Calculations on Cu2SnSTe2 (P3m1) with MACE-MPA-0 (machine-learned potential) yield a lowest optical phonon frequency at Γ (imaginary shown as negative) of 21.01 cm⁻¹.
With rigid-ion Morse (force field), we obtain for Li2ScAlO4 (R-3m) a lowest optical phonon frequency at Γ (imaginary shown as negative) of -142.1 cm⁻¹.
With SevenNet-l3i5 (machine-learned potential), we obtain for CrFe2Pt (I-4m2) a lowest optical phonon frequency at Γ (imaginary shown as negative) of -31.01 cm⁻¹.
Calculations on PbSiP2 (I-42d) with PET-MAD-S 1.6 (machine-learned potential) yield a lowest optical phonon frequency at Γ (imaginary shown as negative) of 42.23 cm⁻¹.
Calculations on CrMn2AlB4 (Pmmm) with DFT-PBEsol yield a lowest optical phonon frequency at Γ (imaginary shown as negative) of 168.7 cm⁻¹.
Calculations on CoTa2Ge2 (C2/m) with MACE-MPA-0 (machine-learned potential) yield a lowest optical phonon frequency at Γ (imaginary shown as negative) of 66.32 cm⁻¹.
Calculations on ordered Sc4SiNSe1.5S0.5 (C2/m) with PET-OMAD-S (machine-learned potential) yield a lowest optical phonon frequency at Γ (imaginary shown as negative) of 76.14 cm⁻¹.
Experimentally, GeO2 (P42/mnm) has an electronic permittivity of 4.4 (along c) and a refractive index of 2.05 (tetragonal, rutile). Calculations on rutile GeO2 with DFT-PBEsol yield a lowest optical phonon frequency at Γ (imaginary shown as negative) of 150.7 cm⁻¹, an average high-frequency dielectric constant of 4.404 and a static refractive index n(0) averaged over directions of 2.099.
Calculations on TiPtCoCu (Pmmm) with MACE-MPA-0 (machine-learned potential) yield a lowest optical phonon frequency at Γ (imaginary shown as negative) of 138.1 cm⁻¹.
With DFT-PBEsol, we obtain for Ru2CoAl4 (R-3m) a lowest optical phonon frequency at Γ (imaginary shown as negative) of 105.3 cm⁻¹.
With DFT-HSE06, we obtain for ordered In0.2Al0.8Sb0.4As0.6 (I-4m2) a lowest optical phonon frequency at Γ (imaginary shown as negative) of 53.63 cm⁻¹.
Calculations on V3MnIr4 (Cmmm) with PET-OMat-S (machine-learned potential) yield a lowest optical phonon frequency at Γ (imaginary shown as negative) of 40.22 cm⁻¹.